Simulation summary

Experiment gives GeBi2Te4 (R-3m) a band gap of 0.2 eV (0 K). According to vdW-DF-cx, GeBi2Te4 (space group R-3m) has a calculated VBM–CBM gap of 0.64 eV.
At the GGA-PBEsol level, RuN2 (space group Pnnm) shows a distance from ruthenium to the furthest atom in its first coordination sphere of 2.083 Å.
At the MS2 level, CaAgRhH<sub>6</sub> (space group F-43m) shows a cell volume per atom of 9.5 Å3/atom.
At the GGA-PBEsol level, Be3Zn3S5Se (space group P3m1) (+2% biaxial strain in the (0001) plane) shows a strain energy of 6.991 meV per atom and an average of the two in-plane principal stresses (tension taken as positive) of 3.175 GPa.
When MgCN2 (R-3m) is measured, the formation enthalpy is -60.3 kcal/mol, or -0.654 eV/atom (298 K). According to r²SCAN, MgCN<sub>2</sub> (magnesium cyanamide) (space group I-4m2) has a ΔE<sub>f</sub> of -0.67 eV atom⁻¹.
At the r²SCAN level, NiRh<sub>3</sub>Zr<sub>8</sub> (space group P422) shows a calculated VBM–CBM gap of 0.00 eV.
At the GGA-PBEsol level, NiGeSb (space group R-3m) (remark: without LO-TO splitting) shows a highest-frequency Γ mode without LO–TO splitting of 242 cm^-1.
According to PET-OMAD-S+D3(BJ) (machine-learned potential), corundum-type In2O3 (space group R-3c) (-1.5% biaxial strain in the (11-20) plane) has a strain energy of 4.273 meV per atom and an average of the two in-plane principal stresses (tension taken as positive) of -3.735 GPa.
According to MEAM (force field), CuPt<sub>4</sub> (space group I4/m) (biaxially strained by -0.8% in the (001) plane) has a strain energy of 1.208 meV per atom and an average of the two in-plane principal stresses (tension taken as positive) of -1.638 GPa.
According to GGA-PBEsol, Ba<sub>2</sub>Lu<sub>2</sub>O<sub>5</sub> (space group P4/mmm) (biaxially strained by -1.5% in the (001) plane) has a cell volume per atom of 16.6 Å3/atom.
At the vdW-DF-C09 level, CuSiSO<sub>2</sub> (space group Pmc2<sub>1</sub>) (remark: doubtful: the run may have ended in a false, metastable or unconverged electronic or spin state) shows a total magnetic moment per atom of 0.00 Bohr magnetons per atom.
At the HISS level, L12 VPd<sub>3</sub> (+2.25% strain along the [111] axis, no transverse cell relaxation) (remark: not the ground state) shows a calculated VBM–CBM gap of 0.00 eV.
According to LDA, AlVO<sub>4</sub> (aluminum vanadate) (space group F-43m) (biaxially strained by +2% in the (001) plane) has a cell volume per atom of 20.8 Å3/atom.
According to SOGGA, AlB2N3 (space group I-4m2) has a cell volume per atom of 7.2 Å3/atom.
At the rVV10 level, ordered P<sub>2</sub>Se<sub>0.25</sub>S<sub>0.75</sub> (space group P1) (remark: doubtful: the gap is so narrow that the bands may be inverted) shows a CBM effective mass of 0.34 m₀.
At the r²SCAN+D3(BJ)-ATM level, FrAt (francium astatide) (space group Pm-3m) shows a calculated VBM–CBM gap of 3.24 eV.
According to PET-MAD-S 1.6 (machine-learned potential), Rb2GeAs2 (space group Ibam) has an isotropic shear modulus μ (Hill approximation) of 10.37 GPa, a VRH-averaged elastic modulus E of 26.63 GPa, an isotropic Poisson ratio (VRH) of 0.284, a longitudinal wave speed c<sub>L</sub> in a polycrystal of 2.986 km s⁻¹, a transverse sound velocity v<sub>t</sub> of the polycrystalline aggregate of 1.639 km s⁻¹ and an elastic Debye temperature θ<sub>D</sub> of 168.1 K.
At the GGA-PBEsol level, Sr<sub>2</sub>PdO<sub>4</sub> (space group Cmmm) shows a ΔE<sub>f</sub> of -1.90 eV atom⁻¹.
According to r²SCAN, Bi<sub>2</sub>ScInO (space group P4/mmm) has a ΔE<sub>f</sub> of -0.73 eV atom⁻¹.
According to HSE06, InYO<sub>2</sub> (space group R-3m) has a bulk modulus B of 112 GPa.
When unstrained KAsF6 (R-3) is measured, the highest zone-centre phonon is 703 cm⁻¹ (powder, infrared absorption). According to r²SCAN, KAsF<sub>6</sub> (potassium hexafluoroarsenate) (space group R-3) (in the KPF<sub>6</sub> lattice) (remark: without LO-TO splitting) has a highest-frequency Γ mode without LO–TO splitting of 685 cm^-1.
According to r²SCAN, KCo<sub>2</sub>As<sub>2</sub> (space group I4/mmm) has a density of states within about 0.2 eV of the Fermi energy of 0.411 states/eV per atom, an orientationally averaged unscreened plasma frequency of 3.159 eV, a ħω_p,ab of 3.723 eV, a Drude plasma frequency for light polarized along c of 1.493 eV, a direction-averaged ρλ of 23.15 10⁻¹⁶ Ω m² and a ρλ perpendicular to the c-axis of 16.51 10⁻¹⁶ Ω m².
Experimentally, KAlO2 (Pbca) has a formation enthalpy of -1141 kJ/mol (298 K). At the RPA@r²SCAN level, KAlO<sub>2</sub> (potassium aluminate) (space group P-3m1) shows a ΔE<sub>f</sub> of -2.64 eV atom⁻¹.
At the r²SCAN level, Ga<sub>2</sub>AlN<sub>3</sub> (space group P3m1) (remark: without LO-TO splitting) shows a highest-frequency Γ mode without LO–TO splitting of 768 cm^-1.